Simulation summary

Calculations on monoclinic SnMoO4 [C2] with r2SCAN meta-GGA yield a ΔHf of -1.86 eV per atom.
Calculations on ZrTiO4 [P-1] with r2SCAN+U yield a ΔHf of -3.53 eV per atom. Experiment gives ZrTiO4 (Pbcn) a formation enthalpy of -2024.1 kJ/mol (298 K).
Calculations on tetragonal V5Si3 (pentavanadium trisilicide) [I4/mcm] with r2SCAN meta-GGA yield a ΔHf of -0.59 eV per atom. Experiment gives it a formation enthalpy of -472 kJ/mol (powder, calorimetry).
Calculations on tetragonal Fe3Co4 [I4/mmm] with r2SCAN meta-GGA yield a ΔHf of -0.19 eV per atom.
With r2SCAN+rVV10, we obtain for Mo2Sb3P2 [P4/mmm] a ΔHf of -0.06 eV per atom.
Calculations on triclinic MnCrOF2 [P-1] with r2SCAN+U yield a ΔHf of -2.44 eV per atom.
Calculations on trigonal CoWBO6 [P321] with r2SCAN+U yield a ΔHf of -1.95 eV per atom.
With r2SCAN meta-GGA, we obtain for orthorhombic ZnSi2O5 [Cccm] a ΔHf of -2.65 eV per atom.
With r2SCAN+rVV10, we obtain for cubic MgPo (magnesium polonide) [F-43m] a ΔHf of -0.73 eV per atom.
Calculations on Ba5SrAuScHf2Ti2O18 [Imm2] with r2SCAN meta-GGA yield a ΔHf of -3.12 eV per atom.
Calculations on orthorhombic Cs2AuBi [Cmme] with r2SCAN meta-GGA yield a ΔHf of -0.53 eV per atom.
With r2SCAN+rVV10, we obtain for monoclinic Ge2Se5 [P2/c] a ΔHf of -0.19 eV per atom.
Calculations on tetragonal Nb2Tc [I4/mmm] with r2SCAN meta-GGA yield a ΔHf of -0.32 eV per atom.
With r2SCAN meta-GGA, we obtain for cubic Ti3CrO [Pm-3m] a ΔHf of -1.09 eV per atom.
With r2SCAN+rVV10, we obtain for orthorhombic GaP3N6 [Pna21] a ΔHf of -0.58 eV per atom.
With r2SCAN+U, we obtain for tetragonal LiFe(O2)2 [P42/n] a ΔHf of -0.87 eV per atom.
Calculations on monoclinic Sn2TeO6 [P21/c] (NSP calculation) with r2SCAN+rVV10 yield a ΔHf of -1.59 eV per atom.
With r2SCAN meta-GGA, we obtain for CoAg6Sn [Pmmn] a ΔHf of 0.04 eV per atom.
With r2SCAN+rVV10, we obtain for rhombohedral Ag3SbO3 [R-3] a ΔHf of -0.83 eV per atom.
With r2SCAN meta-GGA, we obtain for Co3Pd3GeSi2 [P-62m] a ΔHf of -0.32 eV per atom.
Calculations on monoclinic CuHgPCl [C2/m] with r2SCAN+rVV10 yield a ΔHf of -0.35 eV per atom.
With r2SCAN meta-GGA, we obtain for rhombohedral La3Th3PaO13 [R3] a ΔHf of -4.00 eV per atom.
Calculations on orthorhombic YRu2O5 [Pnma] (NSP calculation) with r2SCAN+rVV10 yield a ΔHf of -2.02 eV per atom.
With r2SCAN meta-GGA, we obtain for monoclinic Ni3IrSb8 [P2/m] a ΔHf of -0.24 eV per atom.